formula & symmetry & system & experiment & theory & V/N [Å³ per atom] \\
\hline
ordered Zr$_{0.5}$Ti$_{0.5}$O$_2$ & Pc & - & - & DFT-LDA & 10.6 \\
rock-salt LaAs & - & - & volume 29.09 Å³/atom (diffraction) & DFT (PBEsol) & 28.5 \\
ordered Mo$_{0.75}$W$_{0.25}$Se$_2$ & Imm2 & - & - & PET-OMat-S+D3(BJ) (machine-learned potential) & 19.8 \\
SnNbBa$_2$O$_6$ & P4/mmm & -0.75% biaxial strain parallel to (001) & - & PET-MAD-S 1.6 (machine-learned potential) & 13.9 \\
NbTa$_5$N$_6$ & R3 & P = 6 GPa & - & DFT (PBE) & 12.9 \\
ordered Sn$_{0.5}$Si$_{0.5}$O$_2$ & I4$_1$/a & - & - & revTPSS & 9.8 \\
HfGeSi4N8 & Pm & - & - & GFN1-xTB (tight binding) & 12.2 \\
Ge$_2$VSbTe$_5$ & P3m1 & - & - & rev-vdW-DF2 & 27.8 \\
HfNiGe & F-43m & -2% biaxial strain in the (001) plane & - & DFT (PBE) & 16.4 \\
Zn5S2Se2Te & I-4m2 & - & - & PET-OMat-S (machine-learned potential) & 23.3 \\
Ge$_{13}$Si & R3m & - & - & DFT (PBEsol) & 22.6 \\
Cs6OCl4 & R-3c & - & volume 38.18 Å³/atom (diffraction) & DFT (PBE) & 41.0 \\
rock-salt HfC & Fm-3m & - & - & SCAN & 12.4 \\
IrPbPAs & P3m1 & - & - & PET-OMat-S (machine-learned potential) & 24.7 \\
Pb$_2$ScSbO$_6$ & Imm2 & - & - & DFT-LDA & 13.3 \\
L12 Pt$_3$Mn & - & AFM, alternating (111) planes & Pt3Mn (Pm-3m): volume 14.80 Å³/atom (diffraction) & optB88-vdW & 15.2 \\
AlZr & P4/mmm & +1.6% [001] uniaxial strain & - & revTPSS & 19.0 \\
Li$_2$SiO$_3$ & Cmc2$_1$ & - & volume 9.83 Å³/atom (298 K, diffraction) & r2SCAN meta-GGA & 9.7 \\
delta-WN & - & +1.2% [1$\bar{1}$00] uniaxial strain & unstrained WN (P-6m2): volume 10.23 Å³/atom (diffraction) & DFT (PBE) & 10.4 \\
Zn$_2$Mg$_5$O$_7$ & R$\bar{3}$m & +3% [11$\bar{2}$0] uniaxial strain & - & DFT (PBEsol) & 9.6 \\
ScInO$_3$ & Pm$\bar{3}$m & - & - & SevenNet-l3i5 (machine-learned potential) & 13.5 \\
ScAlO3 & C2/c & at 4 GPa & ScAlO3 (Pnma) at ambient pressure: volume 9.30 Å³/atom (283 K, diffraction) & SevenNet-l3i5 (machine-learned potential) & 9.5 \\
ZnCdMgO$_3$ & P1 & P1 site ordering, fraction of unlike pairs = 69% & - & SevenNet-l3i5 (machine-learned potential) & 13.8 \\
NiCuSe$_2$ & P3m1 & +2% biaxial strain parallel to (0001) & - & r2SCAN meta-GGA & 18.8 \\
PbBaTeSe & R3m & - & - & RPBE & 38.3 \\
ordered W$_{0.75}$Mo$_{0.25}$Se$_2$ & Pmm2 & -1.5% [010] uniaxial strain & - & GFN1-xTB (tight binding) & 18.8 \\
fluorite-type TiH$_2$ & - & - & volume 7.25 Å³/atom (diffraction) & rev-vdW-DF2 & 7.1 \\
SnSi7C8 & R3m & - & - & PET-OMAD-S (machine-learned potential) & 11.0 \\
rock-salt GaN & - & - & GaN (P63mc): volume 11.52 Å³/atom (diffraction) & DFT (PBE) & 9.8 \\
alpha-CoSO$_4$ & - & +1.2% biaxial strain parallel to (100) & unstrained CoSO4 (Pnma): volume 11.45 Å³/atom (diffraction) & DFT (PBE) & 11.8 \\
ordered GaP$_{0.25}$As$_{0.25}$Sb$_{0.5}$ & P3m1 & - & - & DFT (PBE) & 26.2 \\
ordered Cd$_{0.5}$Hg$_{0.5}$S$_{0.5}$Te$_{0.5}$ & P3m1 & - & - & DFT (PBE) & 31.5 \\